* ordered NiGe0.5Si0.5 (space group #25): PET-OMat-S (machine-learned potential) (remark: without LO-TO splitting) maximum zone-center phonon frequency (no LO-TO splitting) 346 cm⁻¹
* ZrNb2CN2 (space group #156): PET-OMAD-S (machine-learned potential) (remark: without LO-TO splitting) maximum zone-center phonon frequency (no LO-TO splitting) 621 cm⁻¹
* SrHfSb2Se2 (space group #99): PBE (remark: without LO-TO splitting) maximum zone-center phonon frequency (no LO-TO splitting) 172 cm⁻¹
* Y3Al4N7 (space group C2/m): PET-OMat-S (machine-learned potential) (remark: without LO-TO splitting) maximum zone-center phonon frequency (no LO-TO splitting) 818 cm⁻¹
* RbGe2AsBr2 (space group #187): r2SCAN (remark: without LO-TO splitting) maximum zone-center phonon frequency (no LO-TO splitting) 200 cm⁻¹
* 4H-carborundum, +1% uniaxial strain along [0001]: r2SCAN (remark: without LO-TO splitting) maximum zone-center phonon frequency (no LO-TO splitting) 913 cm⁻¹; vs lab value: unstrained SiC (3-layer polytype, F-43m): highest zone-centre phonon = 795 cm⁻¹ (Raman)
* ordered GaP0.5As0.5 (space group #115), on the lattice of In2PAs: PBE (remark: without LO-TO splitting) maximum zone-center phonon frequency (no LO-TO splitting) 246 cm⁻¹
* BN (boron nitride), two-dimensional crystal: r2SCAN (remark: without LO-TO splitting) maximum zone-center phonon frequency (no LO-TO splitting) 1362 cm⁻¹